IrCo₃ in R3̄m, #166
functional: DFT-r2SCAN
remark: doubtful: it includes the strain energy of another functional's geometry
formation enthalpy: 0.05 eV atom⁻¹

TiAl₃O₆ in R3, #146
functional: SevenNet-l3i5 (machine-learned potential)
c44: 101.5 GPa
Poisson's ratio (Voigt–Reuss–Hill average): 0.293
longitudinal sound speed in the polycrystalline material: 9.544 km s⁻¹
transverse wave speed cT in a polycrystalline solid: 5.165 km s⁻¹
elastic-constant Debye temperature TD: 816.6 K

Cu₂FeSnSe₄ in Fmm2, #42, -0.8% biaxial strain in the (100) plane
functional: DFT-PBEsol
mean density of states in a window of roughly ±0.4 eV centred on EF: 0.418 states/eV per atom
largest atomic spin magnetic moment: 3.038 μB

TaNb₃N₄ in Pmm2, #25, -1% biaxial strain in the (001) plane
functional: DFT-PBE
cell length a: 2.950 Å
unit-cell parameter b: 5.525 Å
c: 5.195 Å
D_calc: 10.11 g/cm^3
mean NN distance: 2.199 Å
shortest Nb–X distance (X in the first shell): 2.197 Å

Mo₂SSe₃, sheet, -1.5% biaxial strain in its plane
functional: DFT-PBE
remark: doubtful
electron effective mass: 0.65 m0

InGaPAs in Pmm2, #25
functional: DFT-PBEsol
G_VRH: 36.44 GPa
VRH Young's modulus: 92.66 GPa

Ru in Fm-3m
functional: PET-OMat-S (machine-learned potential)
G_VRH: 165.1 GPa
VRH Young's modulus: 417.0 GPa
energy relative to hcp: 116.2 meV/atom
Poisson's ratio (Voigt–Reuss–Hill average): 0.263
longitudinal sound speed in the polycrystalline material: 6.502 km s⁻¹
transverse wave speed cT in a polycrystalline solid: 3.688 km s⁻¹
expt.: Ru (P63/mmc): shear modulus 172.7 GPa; Ru (hcp, P63/mmc): Young's modulus 413.8 GPa, Poisson's ratio 0.25, longitudinal speed of sound 6530 m/s (293 K), transverse speed of sound 3740 m/s, or 3.74 km/s

matlockite-type SrFCl
functional: DFT-HSE06
calculated bandgap: 7.38 eV

Ba₂SnTiO₆ in P4/mmm, #123
functional: DFT-PBE
D_calc: 6.414 g/cm^3
mean NN distance: 2.192 Å
cell length a: 4.119 Å
c: 8.197 Å
mean Ba-site bond distance (CN = 12): 2.908 Å

Fe₇Co₄Pt₃ in P4/mmm, #123, on the lattice of Fe7Co4Mn3
functional: DFT-PBE
mean NN distance: 2.439 Å
mean Pt-site bond distance (CN = 14): 2.721 Å

HfTi3O8 in P-42m
functional: DFT-PBEsol
calculated Eg (direct): 2.554 eV

Pb₅SSe₂Te₂ in R3m, #160
functional: DFT-HSE06
calculated Eg (direct): 0.767 eV

Ga3P2As in Cc
functional: DFT-PBE
calculated bandgap: 1.41 eV

Nb₂Mo₂S₅Se₃ in P3m1, #156
functional: PBE+D3(BJ)
remark: doubtful
mean density of states in a window of roughly ±0.4 eV centred on EF: 0.384 states/eV per atom

MoWO6 in Amm2, -1.6% biaxial strain in the (001) plane
functional: DFT-PBE
remark: doubtful: the result may have an error that comes from the set-up or the analysis
electron effective mass: 0.52 m0

HfTiOs₂As₂ in Amm2, #38, +1% biaxial strain in the (100) plane, other dimensions held
functional: DFT-PBEsol
remark: doubtful: the average over energy may be far from the value at the Fermi level itself, and can even change the other way
mean density of states in a window of roughly ±0.4 eV centred on EF: 0.584 states/eV per atom

AgCd in Pm-3m
functional: MACE-MPA-0 (machine-learned potential)
atomic volume: 19.4 A^3/atom
expt.: volume 18.46 Å³/atom (diffraction)

Zn₂GaAl₃O₈ in Cm, #8, -0.75% biaxial strain in the (001) plane
functional: PBEsol+D3(BJ)
hole eff. mass (directional harmonic avg.): 1.560 m0

Al₃P₂Sb in P3m1, #156
functional: DFT-PBE
calculated Eg (direct): 0.683 eV

WMoGeSi₃ in P4mm, #99
functional: DFT-r2SCAN
cell length a: 3.237 Å
c: 7.910 Å
D_calc: 8.747 g/cm^3
mean NN distance: 2.591 Å
shortest Si–X distance (X in the first shell): 2.557 Å
longest Si–X distance (X = first-shell neighbor): 2.762 Å

WNbSi₂ in Pmc2₁, #26
functional: LAK
remark: doubtful: it includes the strain energy of another functional's geometry
formation enthalpy: -0.18 eV atom⁻¹

CaLa₂FeO₆ in R3̄, #148, +1% uniaxial strain along [0001]
functional: LAK
largest atomic spin magnetic moment: 1.898 μB

Cr₂MoO₉ in P4/mmm, #123
functional: CHGNet 0.3.0 (machine-learned potential)
remark: without LO-TO splitting
highest optical phonon frequency at Γ: 684 1/cm

Ti2NI in P-6m2
functional: PET-OMAD-S (machine-learned potential)
atomic volume: 14.9 A^3/atom

ScAlN₂ in C2/m, #12, -1% uniaxial strain along [001]
functional: DFT-PBEsol
cell length a: 10.04 Å
unit-cell parameter b: 3.029 Å
c: 5.206 Å
D_calc: 4.250 g/cm^3
mean NN distance: 2.091 Å
shortest N–X distance (X in the first shell): 2.058 Å

In2O3 in R-3
functional: r2SCAN+rVV10
atomic volume: 13.3 A^3/atom
expt.: In2O3 (R-3c): volume 12.61 Å³/atom (diffraction)

Sn₂Ge₂S₄TeSe₃, sheet
functional: DFT-PBEsol
remark: doubtful
E_vac − EF: 5.61 eV

SnGeTe₂ in R3̄m, #166, +2.4% biaxial strain in the (0001) plane
functional: MACE-MPA-0 (machine-learned potential)
atomic volume: 30.4 A^3/atom

anatase TiO₂ in I4₁/amd, #141, -1% biaxial strain in the (001) plane
functional: PBEsol+D3(BJ)
atomic volume: 11.1 A^3/atom
expt.: unstrained TiO2 (I41/amd): volume 11.35 Å³/atom (298 K, diffraction)

Bi₂RuTiO₆ in R3̄, #148
functional: HSEsol
calculated bandgap: 1.20 eV

TiRuFe₂O₆ in R3, #146
functional: DFT-PBE
remark: doubtful: the gap is so narrow that the bands may be crossed or inverted
calculated bandgap: 0.13 eV

Ta₄C₃Si in P6₃/mmc, #194
functional: PET-MAD-S 1.6 (machine-learned potential)
c44: 175.3 GPa
Poisson's ratio (Voigt–Reuss–Hill average): 0.283
longitudinal sound speed in the polycrystalline material: 5.242 km s⁻¹
transverse wave speed cT in a polycrystalline solid: 2.886 km s⁻¹
elastic-constant Debye temperature TD: 414.7 K